Within PBEsol+D3(BJ), Br₂Cl₂Cs₂F₂Pb (Fmmm, no. 69) is found to have a theoretical energy gap of 1.6 eV.
Cd₇S₅SeTe (R3m, no. 160) was studied in PBEsol, where its cell volume per atom equals 21 A^3/atom.
GeS₂ (I4̄2d, no. 122) (-1.5% uniaxial strain parallel to [001]) was studied in HSE06, where its cell volume per atom equals 25 A^3/atom. In experiments on unstrained GeS2 (I-42d), the volume is 22.88 Å³/atom (diffraction).
La3Au3Bi2AsH3 (R3) was studied in r²SCAN, where its elastic stiffness c13 equals 43.65 GPa, its elastic stiffness c33 equals 94.21 GPa, its elastic stiffness c44 equals 40.99 GPa, its Voigt-Reuss-Hill Poisson ratio ν_VRH equals 0.283, its isotropic aggregate V_P equals 3.468 km/s and its transverse acoustic velocity v_T in polycrystalline form equals 1.909 km/s.
Ge₂Si₄V₃ (C2, no. 5) was studied in r²SCAN, where its electronic DOS in a window of about ±0.2 eV centered on the Fermi energy equals 0.543 states/eV per atom.
Within PBEsol, Mg4Ag2Au4InPb (P2/m) is found to have an electronic DOS in a window of about ±0.4 eV centered on the Fermi energy of 0.284 states/eV per atom.
CaINSr (P6̄m2, no. 187) (P3m1 ordering, 100% unlike pairs) was studied in HSE06, where its theoretical energy gap equals 3.1 eV.
F₆Li₂Sn (R3, no. 146) was studied in HSE06, where its E_form equals -2.8 eV/atom.
FeIn₅Ru₄ (P4/mmm, no. 123) (in the FeCo₄In₅ lattice) was studied in PBEsol+DMFT, where its largest screened d-shell local moment in the paramagnetic phase equals 1.509 μB, its largest instantaneous d-shell moment m_inst equals 2.142 μB and its effective mass enhancement equals 2.162.
Within vdW-DF-cx, Co₃Hf₂NiSi₄ (P4̄m2, no. 115) is found to have a net magnetization of 0.0 μB/atom.
CdPb₃Se₄ (I4/mmm, no. 139) was studied in TM, where its median energy of optical excitations equals 2.656 eV.
Within r²SCAN, Ga4Al3N4As3 (Imm2) is found to have a compression modulus of 127 GPa.
F₆GaK₂Li (Fm3̄m, no. 225) was studied in PET-MAD-S 1.6 (machine-learned potential), where its compression modulus equals 55 GPa.
Cu₄MgSn₂Sr (R3̄m, no. 166) was studied in PBEsol, where its E_form equals -0.2 eV/atom.
ScOCl (C2/m) was studied in r²SCAN+D3(BJ), where its m_e* equals 3.72 m₀.
Within MACE-MPA-0 (machine-learned potential), Cu₃Pt₅ (P4/mmm, no. 123) is found to have an elastic stiffness c44 of 89.85 GPa, a Voigt-Reuss-Hill Poisson ratio ν_VRH of 0.342, an isotropic aggregate V_P of 4.148 km/s, a transverse acoustic velocity v_T in polycrystalline form of 2.031 km/s and a Debye temperature Θ_D from the average sound velocity of 279.8 K.
V2Pd2GeSi (Pmc21) (on the lattice of Ta2Pd2GeSi) was studied in PET-OMat-S (machine-learned potential), where its compression modulus equals 117 GPa.
Within MACE-MPA-0 (machine-learned potential), Cs2CdPbO4 (P1) is found to have a transverse acoustic velocity v_T in polycrystalline form of 1.911 km/s and a Debye temperature Θ_D from the average sound velocity of 239.7 K.
PdNi2B (Cmcm) (+0.5% biaxial strain in the (001) plane) was studied in PBEsol, where its cell volume per atom equals 10 A^3/atom.
Within r²SCAN, GeO₂ (Pbca, no. 61) is found to have a theoretical smallest valence-to-conduction band gap at the same k-point of 2.827 eV. In the lab, GeO2 (rutile, P42/mnm) shows a band gap of 4.68 eV.
Within rev-vdW-DF2, Au₂GeSe₃ (Cmc2₁, no. 36) (+0.75% biaxial strain parallel to (100)) is found to have a theoretical smallest valence-to-conduction band gap at the same k-point of 0.930 eV.
Ge2Pb7C3 (Cm) was studied in N12, where its electronic DOS in a window of about ±0.4 eV centered on the Fermi energy equals 0.374 states/eV per atom.
beta-OPb was studied in SCAN+rVV10, where its theoretical smallest valence-to-conduction band gap at the same k-point equals 2.679 eV. As measured, OPb (P4/nmm) has a smallest direct gap of 2.84 eV (300 K, optical absorption).
F₆HfZn (P3̄1c, no. 163) was studied in SevenNet-0 (machine-learned potential), where its cell volume per atom equals 15 A^3/atom.
Within r²SCAN+D3(BJ)-ATM, CCl3F3Si (C2/m) (+0.8% uniaxial strain along [100]) is found to have a cell volume per atom of 21 A^3/atom. Measurements on unstrained CCl3F3Si (C2/m) find a volume of 21.24 Å³/atom (diffraction).
Within BEEF-vdW, Co₂Sc₃Zr₂ (C2/m, no. 12) (remark: doubtful: it includes the strain energy of another functional's geometry) is found to have an E_form of -0.2 eV/atom.
In₂NiO₄ (Imma, no. 74) was studied in r²SCAN, where its max. atomic spin moment m_s equals 1.658 μB and its median energy of optical excitations equals 6.676 eV.
RuNi2Al3 (P-3m1) (+1.5% biaxial strain in the (11-20) plane) was studied in MACE-MPA-0 (machine-learned potential), where its cell volume per atom equals 13 A^3/atom.
Al₃Cu₃Ni (R3m, no. 160) was studied in HSE06, where its electronic DOS in a window of about ±0.2 eV centered on the Fermi energy equals 0.273 states/eV per atom.
Within r²SCAN0, S₄Se₂Sn₂Zr (C2/m, no. 12) (+3% biaxial strain parallel to (001)) is found to have a theoretical energy gap of 1.9 eV.
Within HSE06+D3, C₂HgN₂ (I4̄2d, no. 122) (2 GPa) is found to have a theoretical smallest valence-to-conduction band gap at the same k-point of 6.278 eV and a reciprocal of the direction-averaged inverse hole effective mass of 2.189 m₀.
Within LDA, BiSe₄Ta (C2/m, no. 12) (remark: doubtful: it includes the strain energy of another functional's geometry) is found to have an E_form of -0.5 eV/atom.